Benchmark for PbFCl-type CeOCl (P4/nmm)

### Density
| source | value | notes |
|---|---|---|
| DFT (PBEsol) | 5.891 g/cm³ | calculated |
| experiment | 5.5 g/cm³ | tetragonal |

### Lattice constant c
| source | value | notes |
|---|---|---|
| DFT (PBEsol) | 6.817 Å | calculated |
| experiment | 6.854 Å | diffraction |
| experiment | 6.831 Å | PbFCl type |
| experiment | 6.835 Å | - |

### Lattice constant a
| source | value | notes |
|---|---|---|
| DFT (PBEsol) | 3.972 Å | calculated |
| experiment | 4.08 Å | PbFCl type |
| experiment | 4.079 Å | - |
| experiment | 4.087 Å | diffraction |

### Band gap
| source | value | notes |
|---|---|---|
| DFT (PBEsol) | 0.00 eV | calculated |
| PBEsol+SOC | 0.00 eV | calculated |
| MS0 | 0.81 eV | calculated |
| PBEsol+U | 2.89 eV | calculated |
| DFT (LDA) | 0.00 eV | calculated |
| experiment | 3.05 eV | optical |

### Volume
| source | value | notes |
|---|---|---|
| PBEsol+U | 18.73 Å³/atom | calculated |
| MS0 | 19.1 Å³/atom | calculated |
| DFT (r2SCAN) | 19.1 Å³/atom | calculated |
| MACE-MPA-0 (machine-learned potential) | 18.79 Å³/atom | calculated |
| DFT (PBEsol) | 18 Å³/atom | calculated |
| experiment | 19.08 Å³/atom | diffraction |